Simulation summary

r²SCAN+rVV10 predicts that CdGa$_{2}$S$_{2}$Se$_{2}$ in C2, No. 5 has a volume per atom of 23.9 Å³ per atom. r²SCAN+rVV10 predicts that UH3CPO5 in P-1, no. 2 has a shear modulus μ of 17 GPa and a Young modulus of 42 GPa. HSEsol gives In15GaTe8Se16 in Cm a volume per atom of 33.7 Å³ per atom. DFT-r2SCAN predicts that CsCl-type AlY has a ρ$_{calc}$ of 4.12 g/cm^3, a formation energy with respect to competing phases of 41 meV per atom, an atomisation energy per atom of 4.29 eV/atom and a density of states at the Fermi energy of 0.32 per eV per atom. Experiment gives AlY (Cmcm) a density of 3.921 g/cm³ (X-ray density). DFT-r2SCAN predicts that a V$_{Tm}^{0}$ center in RuSiTm in Pnma, No. 62 (Tm-rich limit) has an E$_{form}$ of 3.70 eV. r²SCAN+rVV10 gives LiMgO$_{4}$V in Cmcm, No. 63 a volume per atom of 10.6 Å³ per atom. As measured, it has a volume of 10.80 Å³/atom (293 K, diffraction). DFT-r2SCAN predicts that AsPt$_{4}$Si$_{2}$Sr$_{2}$(112) in I$\bar{4}$m2, No. 119 has a surface formation energy of 0.90 J/m^2. DFT-r2SCAN predicts that DyGaPd$_{5}$ in P4/mmm, No. 123 has a mean formation energy of a set of vacancies of 1.60 eV. DFT-HSE06 predicts that BaO$_{6}$PbTi$_{2}$ in P4mm, No. 99 (remark: with spin-orbit coupling) has a formation energy with respect to competing phases of 42 meV per atom. r²SCAN+rVV10 gives As$_{12}$BaRh$_{4}$ in Im$\bar{3}$, No. 204 a bulk modulus B of 123 GPa. DFT-HSE06 predicts that Ca$_{2}$MoO$_{5}$ in C2, No. 5 has a net spin moment of 0.00 μ_B/atom. r²SCAN+rVV10 predicts that CaIr$_{2}$Ti$_{2}$(101) in I4/mmm, No. 139 has a surface formation energy of 1.91 J/m^2.